Calculated properties

compound; space group; system; experiment; theory; calculated band gap [eV]
TaNbFe4Pt2; P4/mmm; spins ferromagnetic; -; r²SCAN; 0.0
MgZn4S3Te2; R3m; -; -; r2SCAN0; 2.3
InScS₂; P2, #3; -; -; r²SCAN; 0.0
N (nitrogen); Immm, #71; at 4.5 GPa; N2 (Pa-3): optical gap 8.5 eV (film, 6 K, VUV absorption); r2SCANh; 8.0
Lu2BiO2; I4/mmm; at 16 GPa; Lu2BiO2 (ThCr2Si2 type, I4/mmm) at ambient pressure: band gap 0 eV (a metal, no gap); HSE; 0.0
Zr₃MoCN₃; P4/mmm, #123; -; -; HSE; 0.0
In₂AlAs₂Sb; P3̄m1, #164; -; -; r²SCAN; 0.0
In₅N₂P₂Sb; R3m, #160; at 3 GPa; -; BEEF-vdW; 0.0